Relaxed structures from a DFT study of Sc on Ta's site in SrBi2Ta2O9 (Cmc21)

They can include metastable forms and reference structures, such as a clean host or a free molecule. Learned potentials proposed many of the starting structures, and made any amorphous part.

A periodic cell (Bi16O72ScSr8Ta15), relaxed in r2SCAN with forces of up to 0.32 eV/Å left:
112
Lattice="0 0 -11.1166 0 11.1055 -5.5583 12.5713 -2.7764 0" pbc="T T T"
O 10.38 8.441 -15.575
O 1.689 8.387 -15.412
O 6.267 8.421 -15.078
O 12.54 3.91 -14.121
O 8.61 4.566 -14.087
O 3.949 7.34 -14.103
Ta 10.485 4.176 -14.012
Ta 2.092 6.941 -14.035
Sr 0.037 9.739 -13.985
Bi 5.028 3.96 -13.451
Bi 7.526 6.781 -13.481
Bi 5.01 9.532 -13.504
O 10.404 2.669 -12.799
O 2.1 5.461 -12.791
O 10.389 8.21 -12.783
O 1.71 2.727 -12.647
O 10.858 5.487 -12.616
O 1.68 8.248 -12.626
O 6.327 2.679 -12.265
O 6.265 5.461 -12.287
O 6.264 8.223 -12.308
O 12.536 1.68 -11.356
O 8.625 0.966 -11.348
O 3.956 3.771 -11.349
O 8.596 6.555 -11.281
O 12.551 7.202 -11.321
O 3.947 9.246 -11.281
Ta 2.097 9.742 -11.286
Sr 0.036 1.399 -11.19
Ta 10.488 1.387 -11.239
Ta 2.098 4.157 -11.225
Sr 12.569 4.18 -11.212
Ta 10.465 6.941 -11.233
Bi 7.541 -1.238 -10.698
Bi 5.03 1.585 -10.694
Bi 7.564 4.353 -10.741
Bi 4.921 7.151 -10.722
O 2.227 0.091 -10.029
O 10.395 2.885 -10.008
O 2.125 5.674 -10.006
O 10.451 8.442 -10.001
O 1.609 2.903 -9.903
O 1.639 8.392 -9.856
O 10.855 0.077 -9.844
O 10.851 5.628 -9.842
O 6.26 0.078 -9.506
O 6.433 2.824 -9.504
O 6.296 8.334 -9.538
O 6.069 5.439 -9.427
O 4.065 2.247 -8.584
O 12.516 3.919 -8.582
O 8.607 4.58 -8.566
O 3.918 7.345 -8.55
O 12.492 -1.671 -8.546
Ta 10.521 -1.391 -8.451
O 8.613 -1.005 -8.54
Sc 2.095 1.474 -8.468
Ta 10.469 4.187 -8.457
Ta 2.05 7.011 -8.482
Sr 12.564 1.405 -8.443
Sr 0.006 9.757 -8.447
Bi 7.671 1.06 -7.937
Bi 5.285 3.845 -7.925
Bi 7.546 6.751 -7.933
Bi 5.003 9.487 -7.908
O 2.177 -0.131 -7.173
O 10.428 2.666 -7.223
O 1.971 5.542 -7.206
O 10.498 8.224 -7.241
O 10.877 -0.058 -7.058
O 10.877 5.485 -7.063
O 1.646 8.303 -7.095
O 1.581 2.807 -7.025
O 6.274 5.376 -6.777
O 6.285 -0.129 -6.732
O 6.433 2.608 -6.699
O 6.293 8.173 -6.745
O 3.99 3.955 -6.139
O 8.639 0.925 -5.76
Ta 2.086 4.164 -5.775
O 8.614 6.565 -5.848
O 3.946 9.265 -5.806
Sr 0.044 1.396 -5.66
Ta 10.477 1.387 -5.669
O 12.556 1.674 -5.665
Ta 10.476 6.948 -5.683
Sr 0.018 6.956 -5.663
O 12.565 7.209 -5.722
Ta 2.102 9.743 -5.659
Bi 7.555 -1.291 -5.163
Bi 5.107 1.465 -5.121
Bi 4.982 7.105 -5.128
Bi 7.612 4.306 -5.045
O 10.363 2.901 -4.451
O 2.134 0.08 -4.407
O 2.155 5.657 -4.44
O 10.875 0.075 -4.274
O 1.856 2.869 -4.311
O 10.844 5.632 -4.289
O 6.285 0.034 -3.982
O 6.317 2.85 -3.957
O 6.282 5.648 -3.975
O 8.628 -1.021 -2.977
O 0.029 1.185 -3.021
O 4.005 1.725 -2.95
Ta 10.494 -1.36 -2.901
Ta 2.136 1.405 -2.904
Sr 0.047 4.156 -2.893
Bi 7.576 1.154 -2.326
O 2.114 -0.088 -1.66
O 10.888 -0.07 -1.504
O 6.257 -0.125 -1.176

A periodic cell (Bi16O72ScSr8Ta15, charge +2), relaxed in HSE06 with forces of up to 0.28 eV/Å left:
112
Lattice="0 0 -11.1166 0 11.1055 -5.5583 12.5713 -2.7764 0" pbc="T T T"
O 10.493 8.397 -15.522
O 1.625 8.419 -15.443
O 6.092 8.7 -14.996
O 8.642 4.586 -14.102
O 0.006 6.709 -14.115
Ta 10.483 4.181 -14.017
Ta 1.997 6.985 -14.037
Sr 12.535 6.966 -14.043
O 3.869 7.683 -14.035
Bi 5.004 4.049 -13.462
Bi 7.596 6.708 -13.412
Bi 5.018 9.378 -13.284
O 2.125 5.509 -12.814
O 10.408 8.267 -12.751
O 10.481 2.729 -12.743
O 10.903 5.534 -12.656
O 1.717 2.707 -12.637
O 1.591 8.256 -12.604
O 6.264 2.645 -12.369
O 6.343 5.395 -12.312
O 6.276 8.108 -12.247
O 3.957 3.86 -11.46
O 3.919 9.26 -11.477
O 0.028 4.407 -11.355
O 0.108 10.097 -11.442
O 8.668 0.958 -11.323
Ta 2.109 4.191 -11.257
O 8.663 6.555 -11.284
Ta 10.474 6.939 -11.25
Sr 0.018 1.411 -11.241
Ta 10.503 1.374 -11.234
Sr 12.555 4.116 -11.218
Ta 2.014 9.664 -11.193
Bi 5.125 1.55 -10.917
Bi 7.577 -1.063 -10.668
Bi 7.532 4.307 -10.623
Bi 5.017 7.04 -10.584
O 2.013 0.117 -10.143
O 10.479 2.846 -9.98
O 2.143 5.698 -10.024
O 10.527 8.394 -9.977
O 10.935 0.046 -9.876
O 1.805 2.927 -9.868
O 10.965 5.619 -9.899
O 1.704 8.424 -9.833
O 6.32 0.28 -9.638
O 6.168 2.929 -9.563
O 6.279 5.635 -9.476
O 6.254 8.449 -9.517
O 8.654 -0.948 -8.65
Sc 1.923 1.427 -8.559
O 8.669 4.569 -8.596
O 0.023 6.674 -8.571
O 12.54 -1.634 -8.467
Ta 10.485 -1.361 -8.451
Ta 10.505 4.188 -8.468
O 3.927 7.348 -8.529
Sr 0.035 4.159 -8.407
Ta 2.066 6.929 -8.425
Sr 12.545 6.979 -8.418
O 3.662 0.02 -7.889
Bi 7.492 1.231 -7.936
Bi 5.081 4.121 -7.878
Bi 4.965 9.501 -7.883
Bi 7.57 6.818 -7.836
O 2.374 -0.275 -7.391
O 10.493 2.734 -7.192
O 2.124 5.475 -7.199
O 10.444 8.272 -7.207
O 10.86 -0.024 -7.088
O 10.882 5.513 -7.109
O 1.638 8.257 -7.103
O 1.806 2.747 -7.012
O 6.273 -0.249 -6.895
O 6.171 2.601 -6.838
O 6.304 5.438 -6.772
O 6.232 8.209 -6.711
O 8.629 1.022 -5.805
O 8.644 6.573 -5.823
O 12.534 7.201 -5.832
O 3.895 9.307 -5.824
Ta 10.459 1.398 -5.686
Sr 0.005 1.479 -5.653
O 3.989 3.859 -5.682
Ta 2.131 4.126 -5.683
Sr 12.56 4.139 -5.682
O 0.001 4.414 -5.727
Ta 10.502 6.95 -5.686
Ta 2.039 9.734 -5.703
Bi 7.545 -1.24 -5.071
Bi 4.981 1.652 -5.09
Bi 7.55 4.417 -5.066
Bi 4.963 7.267 -5.084
O 2.168 0.129 -4.519
O 10.44 2.865 -4.396
O 2.161 5.714 -4.421
O 10.853 0.059 -4.314
O 1.712 2.866 -4.265
O 10.875 5.6 -4.323
O 6.314 0.155 -4.034
O 6.302 2.921 -3.98
O 6.345 5.817 -3.987
O 8.634 -1.024 -3.039
O 0.009 1.165 -2.996
O 3.944 1.807 -2.987
Ta 10.5 -1.363 -2.911
Ta 2.099 1.411 -2.906
Sr 0.006 4.167 -2.901
Bi 7.517 1.211 -2.454
O 2.114 -0.138 -1.755
O 10.88 -0.039 -1.546
O 6.238 -0.027 -1.223

A periodic cell (Bi16O72ScSr8Ta15, charge +1, net moment 1 μB), relaxed in HSE06 with forces of up to 0.11 eV/Å left:
112
Lattice="0 0 -11.1166 0 11.1055 -5.5583 12.5713 -2.7764 0" pbc="T T T"
O 10.435 8.403 -15.535
O 1.658 8.378 -15.447
O 6.307 8.455 -15.105
O 8.641 4.573 -14.152
O 3.929 7.309 -14.163
O 12.53 3.968 -14.099
Ta 2.081 6.974 -14.076
Ta 10.497 4.176 -14.013
Sr 12.529 6.927 -14.047
Bi 5.038 4.048 -13.487
Bi 7.559 6.756 -13.48
Bi 5.065 9.483 -13.441
O 10.452 2.723 -12.752
O 2.035 5.547 -12.767
O 1.705 2.745 -12.659
O 1.704 8.344 -12.677
O 10.405 8.259 -12.749
O 10.867 5.529 -12.643
O 6.278 2.648 -12.373
O 6.333 5.423 -12.341
O 6.283 8.166 -12.314
O 3.938 3.88 -11.466
O 12.564 1.648 -11.357
O 3.905 9.283 -11.356
O 0.096 10.052 -11.448
O 8.654 1.01 -11.349
Sr -0.001 1.41 -11.268
Sr 12.56 4.126 -11.256
Ta 2.103 4.217 -11.277
O 8.661 6.556 -11.266
Ta 10.492 1.381 -11.234
Ta 10.474 6.936 -11.243
Ta 2.051 9.597 -11.125
Bi 5.165 1.511 -10.924
Bi 7.572 -1.178 -10.659
Bi 7.547 4.346 -10.666
Bi 5.023 7.116 -10.679
O 2.124 0.029 -9.983
O 10.492 2.859 -9.981
O 2.12 5.677 -9.992
O 10.528 8.401 -9.973
O 10.89 0.046 -9.871
O 1.72 2.927 -9.916
O 10.973 5.62 -9.887
O 1.618 8.363 -9.819
O 6.289 0.17 -9.596
O 6.198 2.911 -9.584
O 6.262 8.455 -9.574
O 6.272 5.639 -9.51
O 8.617 -0.995 -8.624
Sc 1.854 1.506 -8.595
O 8.673 4.576 -8.623
O 3.911 7.369 -8.572
O 12.497 -1.668 -8.519
Ta 10.463 -1.375 -8.452
Ta 10.51 4.192 -8.471
O 0.013 6.663 -8.521
Sr 12.553 1.41 -8.428
Ta 2.077 6.921 -8.405
Sr 12.55 6.988 -8.391
Bi 7.538 1.214 -7.901
Bi 5.137 4.125 -7.947
Bi 7.592 6.812 -7.898
Bi 5.011 9.498 -7.934
O 3.489 0.557 -7.441
O 10.447 2.724 -7.206
O 2.139 5.49 -7.164
O 10.465 8.267 -7.207
O 2.334 0.009 -7.148
O 10.839 -0.042 -7.094
O 10.886 5.515 -7.102
O 1.66 8.278 -7.093
O 1.689 2.792 -7.042
O 6.197 2.618 -6.855
O 6.333 -0.166 -6.798
O 6.337 5.44 -6.808
O 6.289 8.226 -6.801
O 8.629 1.026 -5.801
O 12.522 1.646 -5.754
O 8.642 6.571 -5.841
O 12.552 7.212 -5.774
O 3.929 9.311 -5.813
Ta 10.483 1.404 -5.685
O 3.956 3.82 -5.684
Ta 2.118 4.106 -5.692
Sr 12.563 4.151 -5.668
Ta 10.494 6.95 -5.684
Ta 2.098 9.734 -5.68
Sr 12.551 -1.342 -5.648
Bi 7.542 -1.198 -5.15
Bi 5.043 1.629 -5.097
Bi 7.616 4.367 -5.076
Bi 5.05 7.16 -5.128
O 2.118 0.068 -4.435
O 10.431 2.864 -4.409
O 2.026 5.635 -4.402
O 10.853 0.057 -4.31
O 1.675 2.822 -4.293
O 10.856 5.609 -4.327
O 6.326 0.128 -3.996
O 6.338 2.906 -3.993
O 6.349 5.711 -4.007
O 8.64 -1.003 -2.991
O 0.005 1.163 -2.967
O 3.934 1.793 -3.004
Ta 10.489 -1.357 -2.906
Ta 2.092 1.419 -2.9
Sr 0.007 4.196 -2.905
Bi 7.58 1.182 -2.419
O 2.104 -0.076 -1.656
O 10.881 -0.036 -1.537
O 6.248 -0.025 -1.204

A periodic cell (Bi16O72ScSr8Ta15), relaxed in HSE06 with forces of up to 0.22 eV/Å left:
112
Lattice="0 0 -11.1166 0 11.1055 -5.5583 12.5713 -2.7764 0" pbc="T T T"
O 10.42 8.411 -15.546
O 1.671 8.375 -15.438
O 6.315 8.452 -15.107
O 8.647 4.571 -14.153
O 3.928 7.266 -14.17
O 12.528 3.952 -14.108
Ta 2.087 6.953 -14.057
Ta 10.504 4.176 -14.012
Sr 0.005 9.709 -14.031
Bi 5.031 4.031 -13.507
Bi 7.518 6.811 -13.482
Bi 4.983 9.595 -13.408
O 10.467 2.707 -12.764
O 2.047 5.506 -12.779
O 10.392 8.246 -12.756
O 1.684 2.73 -12.641
O 10.875 5.516 -12.636
O 1.701 8.282 -12.65
O 6.277 2.646 -12.383
O 6.316 5.442 -12.347
O 6.269 8.203 -12.308
O 3.944 3.847 -11.469
O 0.073 10.031 -11.436
O 8.659 1.016 -11.345
Ta 2.111 4.186 -11.258
O 0.005 4.41 -11.327
O 8.658 6.547 -11.26
O 3.916 9.313 -11.343
Sr 0.024 1.4 -11.222
Ta 10.492 1.378 -11.237
Sr 0.011 6.902 -11.243
Ta 10.477 6.934 -11.244
Ta 2.056 9.649 -11.166
Bi 5.146 1.545 -10.918
Bi 7.547 4.381 -10.678
Bi 5.024 7.15 -10.709
Bi 7.565 -1.176 -10.636
O 2.084 0.044 -10.027
O 10.487 2.863 -9.993
O 2.133 5.675 -9.996
O 10.523 8.405 -9.982
O 10.89 0.052 -9.864
O 1.772 2.91 -9.886
O 10.967 5.621 -9.882
O 1.64 8.375 -9.838
O 6.285 0.171 -9.58
O 6.201 2.918 -9.596
O 6.266 8.461 -9.569
O 6.275 5.665 -9.524
O 8.629 -0.977 -8.607
O 8.676 4.576 -8.629
O 3.914 7.377 -8.569
O 12.492 -1.673 -8.519
Sc 1.927 1.451 -8.525
Ta 10.511 4.188 -8.474
O 0.009 6.663 -8.537
Ta 10.487 -1.38 -8.449
Sr 0.002 4.175 -8.439
Ta 2.079 6.937 -8.426
Sr 12.565 6.984 -8.405
Bi 7.555 1.215 -7.911
Bi 5.129 4.123 -7.944
Bi 7.589 6.804 -7.899
Bi 5.02 9.501 -7.929
O 3.505 0.587 -7.462
O 2.234 -0.063 -7.153
O 10.445 2.712 -7.22
O 2.136 5.503 -7.172
O 10.458 8.254 -7.218
O 10.855 -0.053 -7.083
O 10.887 5.502 -7.098
O 1.656 8.279 -7.1
O 1.634 2.824 -7.04
O 6.186 2.606 -6.862
O 6.321 -0.14 -6.788
O 6.339 5.431 -6.817
O 6.296 8.228 -6.802
O 8.634 1.019 -5.822
O 8.646 6.563 -5.836
O 12.542 7.2 -5.778
O 3.933 9.317 -5.808
Sr 0.013 1.416 -5.658
Ta 10.491 1.403 -5.686
O 12.514 1.665 -5.745
O 3.95 3.812 -5.728
Ta 2.107 4.116 -5.701
Sr 0.004 6.934 -5.664
Ta 10.498 6.95 -5.684
Ta 2.097 9.73 -5.679
Bi 5.027 1.624 -5.156
Bi 7.548 -1.203 -5.143
Bi 7.619 4.375 -5.054
Bi 5.04 7.174 -5.112
O 2.109 0.054 -4.393
O 10.411 2.871 -4.422
O 2.02 5.629 -4.41
O 10.861 0.065 -4.308
O 1.685 2.821 -4.295
O 10.864 5.616 -4.317
O 6.326 0.125 -4.005
O 6.323 2.917 -4.002
O 6.341 5.717 -4
O 12.568 -1.612 -2.971
O 8.648 -1.003 -3.003
O 3.925 1.81 -2.976
Ta 10.502 -1.362 -2.905
Ta 2.096 1.414 -2.894
Sr 0.021 4.19 -2.895
Bi 7.57 1.176 -2.427
O 2.101 -0.083 -1.658
O 10.885 -0.048 -1.528
O 6.252 -0.027 -1.205

A periodic cell (Bi16O72ScSr8Ta15, charge -2), relaxed in HSE06:
112
Lattice="0 0 -11.1166 0 11.1055 -5.5583 12.5713 -2.7764 0" pbc="T T T"
O 10.406 8.422 -15.559
O 1.671 8.376 -15.424
O 6.252 8.473 -15.124
O 12.543 3.917 -14.103
O 8.653 4.597 -14.116
O 3.914 7.333 -14.118
Ta 10.489 4.188 -14.014
Ta 2.084 6.938 -14.03
Sr 0.048 9.745 -13.982
Bi 5.04 3.959 -13.456
Bi 7.559 6.737 -13.465
Bi 5.028 9.51 -13.461
O 10.431 2.693 -12.78
O 2.082 5.472 -12.775
O 10.415 8.236 -12.765
O 1.68 2.72 -12.64
O 10.89 5.497 -12.629
O 1.667 8.245 -12.625
O 6.286 2.659 -12.348
O 6.318 5.412 -12.343
O 6.259 8.18 -12.341
O 8.655 0.99 -11.362
O 12.541 1.674 -11.361
O 8.649 6.55 -11.357
O 3.926 3.797 -11.339
O 12.538 7.183 -11.304
O 3.93 9.303 -11.331
Ta 2.098 9.726 -11.274
Sr 0.035 1.386 -11.174
Ta 10.504 1.389 -11.236
Ta 2.083 4.152 -11.225
Sr 0.007 6.948 -11.211
Ta 10.492 6.937 -11.232
Bi 7.563 -1.181 -10.659
Bi 7.55 4.357 -10.7
Bi 5.034 7.137 -10.678
Bi 4.962 1.59 -10.562
O 2.122 0.048 -10.026
O 10.439 2.866 -9.992
O 2.086 5.646 -9.986
O 10.461 8.414 -9.984
O 10.883 0.077 -9.859
O 1.637 2.89 -9.898
O 10.869 5.606 -9.85
O 1.644 8.37 -9.852
O 6.294 2.942 -9.571
O 6.336 5.712 -9.579
O 6.259 8.481 -9.56
O 6.304 0.135 -9.547
O 12.476 -1.657 -8.552
O 8.643 -0.95 -8.583
O 4.065 1.881 -8.573
O 8.649 4.561 -8.552
O 3.913 7.329 -8.574
Sc 2.107 1.425 -8.46
O 12.543 3.89 -8.549
Ta 10.49 4.175 -8.45
Ta 2.073 6.978 -8.471
Ta 10.519 -1.383 -8.445
Sr 0.019 4.158 -8.422
Sr 0.009 9.733 -8.447
Bi 7.573 1.164 -7.892
Bi 4.996 3.887 -7.933
Bi 7.55 6.722 -7.902
Bi 5.039 9.535 -7.895
O 10.439 2.678 -7.213
O 2.079 5.507 -7.181
O 10.47 8.234 -7.22
O 2.067 -0.148 -7.149
O 10.878 -0.058 -7.06
O 10.895 5.485 -7.073
O 1.646 8.276 -7.098
O 1.614 2.799 -7.019
O 6.317 -0.153 -6.777
O 6.284 2.641 -6.76
O 6.327 5.422 -6.754
O 6.249 8.167 -6.787
O 8.648 0.982 -5.792
O 3.924 3.781 -5.779
O 8.665 6.538 -5.798
O 12.557 7.202 -5.763
O 3.922 9.308 -5.817
Sr 0.036 1.377 -5.679
Ta 10.497 1.391 -5.666
O 12.524 1.679 -5.721
Ta 2.084 4.128 -5.714
Sr 0.018 6.94 -5.655
Ta 10.499 6.944 -5.674
Ta 2.089 9.724 -5.67
Bi 7.535 4.363 -5.154
Bi 5.047 7.121 -5.152
Bi 7.554 -1.19 -5.112
Bi 5.047 1.58 -5.135
O 2.092 0.061 -4.396
O 10.415 2.877 -4.426
O 2.065 5.634 -4.409
O 10.887 0.061 -4.292
O 1.675 2.836 -4.285
O 10.896 5.623 -4.296
O 6.319 0.152 -4.011
O 6.255 2.928 -4.012
O 6.32 5.7 -4.003
O 12.568 -1.638 -2.997
O 8.663 -1.004 -3.019
O 3.92 1.768 -3.018
Ta 10.501 -1.372 -2.895
Ta 2.082 1.4 -2.906
Sr 0.019 4.184 -2.885
Bi 7.548 1.212 -2.313
O 2.09 -0.085 -1.657
O 10.899 -0.066 -1.513
O 6.344 -0.173 -1.244

A periodic cell (Bi16O72ScSr8Ta15, charge -1, net moment 1 μB), relaxed in HSE06 with forces of up to 0.13 eV/Å left:
112
Lattice="0 0 -11.1166 0 11.1055 -5.5583 12.5713 -2.7764 0" pbc="T T T"
O 10.397 8.425 -15.57
O 1.663 8.378 -15.426
O 6.234 8.48 -15.108
O 12.534 3.915 -14.116
O 8.638 4.579 -14.139
O 3.91 7.337 -14.127
Ta 10.494 4.18 -14.015
Ta 2.073 6.938 -14.034
Sr 0.035 9.74 -13.988
Bi 7.538 6.759 -13.461
Bi 5.029 3.968 -13.428
Bi 5.019 9.519 -13.439
O 10.421 2.685 -12.794
O 2.077 5.474 -12.783
O 10.407 8.227 -12.779
O 1.685 2.723 -12.649
O 10.871 5.49 -12.631
O 1.66 8.248 -12.636
O 6.318 5.408 -12.353
O 6.256 2.629 -12.308
O 6.245 8.173 -12.335
O 8.651 0.979 -11.359
O 12.536 1.673 -11.368
O 3.924 3.797 -11.35
O 8.638 6.555 -11.338
O 12.539 7.192 -11.327
O 3.926 9.289 -11.322
Ta 2.089 9.733 -11.281
Sr 0.029 1.387 -11.189
Ta 10.502 1.39 -11.237
Ta 2.077 4.156 -11.226
Sr 0.003 6.948 -11.214
Ta 10.492 6.942 -11.233
Bi 7.579 4.399 -10.679
Bi 4.998 7.137 -10.673
Bi 7.55 -1.192 -10.646
Bi 5.029 1.615 -10.628
O 2.144 0.056 -10.022
O 10.432 2.872 -10.004
O 2.085 5.652 -9.994
O 10.459 8.425 -9.995
O 10.879 0.076 -9.859
O 1.622 2.893 -9.907
O 10.873 5.616 -9.856
O 1.632 8.375 -9.86
O 6.289 5.681 -9.561
O 6.26 8.452 -9.552
O 6.309 0.153 -9.543
O 6.318 2.953 -9.542
O 12.483 -1.662 -8.551
O 8.636 -0.969 -8.579
O 12.53 3.896 -8.56
O 8.649 4.583 -8.585
O 3.903 7.338 -8.576
Sc 2.066 1.441 -8.463
O 4.06 2.043 -8.533
Ta 10.492 4.177 -8.452
Ta 2.059 6.99 -8.478
Ta 10.522 -1.389 -8.449
Sr 0.008 4.171 -8.431
Sr 0.007 9.743 -8.446
Bi 7.63 1.114 -7.875
Bi 5.118 3.819 -7.867
Bi 7.524 6.743 -7.933
Bi 5.017 9.509 -7.878
O 2.103 -0.141 -7.158
O 10.422 2.674 -7.224
O 2.048 5.518 -7.193
O 10.47 8.228 -7.234
O 10.875 -0.063 -7.068
O 10.889 5.482 -7.075
O 1.639 8.284 -7.104
O 1.593 2.806 -7.021
O 6.328 -0.172 -6.766
O 6.284 5.361 -6.822
O 6.242 8.146 -6.783
O 6.346 2.591 -6.715
O 3.944 3.826 -5.885
O 8.655 0.947 -5.784
O 8.642 6.535 -5.833
O 12.552 7.204 -5.76
O 3.912 9.293 -5.815
Sr 0.032 1.385 -5.667
Ta 10.5 1.392 -5.667
O 12.521 1.677 -5.72
Ta 2.082 4.141 -5.737
Sr 0.016 6.945 -5.661
Ta 10.481 6.941 -5.681
Ta 2.077 9.734 -5.665
Bi 7.56 -1.222 -5.107
Bi 5.075 1.536 -5.084
Bi 7.567 4.341 -5.069
Bi 4.999 7.141 -5.116
O 2.09 0.063 -4.401
O 10.397 2.884 -4.442
O 2.073 5.638 -4.419
O 10.885 0.066 -4.289
O 1.72 2.845 -4.301
O 10.876 5.626 -4.301
O 6.323 0.123 -3.999
O 6.27 2.915 -3.974
O 6.316 5.707 -4.017
O 8.654 -1.003 -3.004
O 0 1.155 -3.005
O 3.935 1.747 -3.008
Ta 10.501 -1.369 -2.895
Ta 2.088 1.4 -2.906
Sr 0.028 4.175 -2.89
Bi 7.551 1.179 -2.292
O 2.09 -0.081 -1.657
O 10.894 -0.07 -1.514
O 6.302 -0.158 -1.21

A periodic cell (Bi16O72ScSr8Ta15, charge +2), relaxed in DD-RSH-CAM with forces of up to 0.21 eV/Å left:
112
Lattice="0 0 -11.1166 0 11.1055 -5.5583 12.5713 -2.7764 0" pbc="T T T"
O 1.624 8.392 -15.466
O 10.528 8.373 -15.511
O 6.005 8.803 -14.992
O 8.669 4.594 -14.113
O 0.004 6.721 -14.121
Sr 12.547 6.963 -14.057
Ta 10.501 4.182 -14.021
Ta 1.982 6.982 -14.038
O 3.845 7.697 -14.034
Bi 5.01 4.047 -13.414
Bi 7.597 6.708 -13.36
Bi 4.987 9.359 -13.248
O 2.088 5.53 -12.792
O 1.7 2.721 -12.665
O 10.51 2.748 -12.731
O 10.912 5.544 -12.674
O 10.438 8.287 -12.74
O 1.582 8.262 -12.621
O 6.224 2.598 -12.372
O 6.378 5.354 -12.323
O 6.233 8.074 -12.269
O 3.931 3.86 -11.473
O 3.901 9.264 -11.484
O 0.105 10.084 -11.455
O 8.704 0.926 -11.366
O 0.023 4.392 -11.365
Sr 0.021 1.396 -11.256
Ta 2.089 4.181 -11.262
O 8.694 6.564 -11.304
Ta 10.501 6.938 -11.257
Ta 10.531 1.368 -11.243
Sr 12.555 4.106 -11.233
Ta 2 9.652 -11.199
Bi 5.125 1.6 -10.868
Bi 7.604 -1.034 -10.636
Bi 7.547 4.339 -10.567
Bi 5.016 7.062 -10.535
O 1.961 0.07 -10.118
O 10.501 2.816 -9.97
O 2.103 5.657 -10.002
O 10.558 8.372 -9.967
O 10.949 0.032 -9.898
O 1.791 2.897 -9.901
O 10.971 5.605 -9.919
O 1.685 8.397 -9.861
O 6.403 0.354 -9.667
O 6.141 2.987 -9.58
O 6.323 5.694 -9.482
O 6.222 8.49 -9.516
O 8.686 -0.946 -8.668
Sc 1.925 1.415 -8.565
O 8.697 4.564 -8.61
O 0.015 6.678 -8.58
O 12.542 -1.628 -8.463
Ta 10.513 -1.365 -8.457
Ta 10.526 4.183 -8.472
O 3.9 7.338 -8.549
Sr 0.038 4.158 -8.425
Ta 2.049 6.926 -8.434
Sr 12.542 6.978 -8.431
O 3.642 -0.015 -7.906
Bi 7.497 1.209 -7.871
Bi 5.081 4.109 -7.817
Bi 7.569 6.816 -7.788
Bi 4.97 9.505 -7.825
O 2.363 -0.264 -7.369
O 10.52 2.749 -7.178
O 2.083 5.5 -7.179
O 10.478 8.295 -7.194
O 10.87 -0.015 -7.109
O 10.886 5.518 -7.129
O 1.629 8.266 -7.13
O 1.789 2.767 -7.036
O 6.266 -0.286 -6.929
O 6.139 2.567 -6.845
O 6.34 5.406 -6.773
O 6.199 8.175 -6.704
O 8.655 1.018 -5.817
O 8.669 6.583 -5.833
O 12.533 7.175 -5.85
O 3.869 9.307 -5.842
Ta 10.48 1.394 -5.691
Sr 0.005 1.469 -5.668
O 3.965 3.872 -5.725
Ta 2.107 4.123 -5.694
Sr 12.561 4.134 -5.693
O 0 4.401 -5.734
Ta 10.519 6.947 -5.692
Ta 2.016 9.724 -5.71
Bi 7.533 -1.231 -5.025
Bi 4.985 1.669 -5.041
Bi 7.553 4.447 -5.011
Bi 4.957 7.309 -5.029
O 2.128 0.089 -4.494
O 10.473 2.843 -4.384
O 2.126 5.681 -4.395
O 10.867 0.045 -4.337
O 1.706 2.845 -4.295
O 10.881 5.589 -4.343
O 6.346 0.199 -4.038
O 6.267 2.977 -3.982
O 6.375 5.878 -3.987
O 8.656 -1.026 -3.066
O 0.006 1.174 -3.01
O 3.915 1.8 -3.008
Ta 10.521 -1.365 -2.92
Ta 2.079 1.41 -2.913
Sr 0.011 4.172 -2.92
Bi 7.528 1.182 -2.403
O 2.077 -0.108 -1.729
O 10.899 -0.031 -1.574
O 6.261 -0.058 -1.225
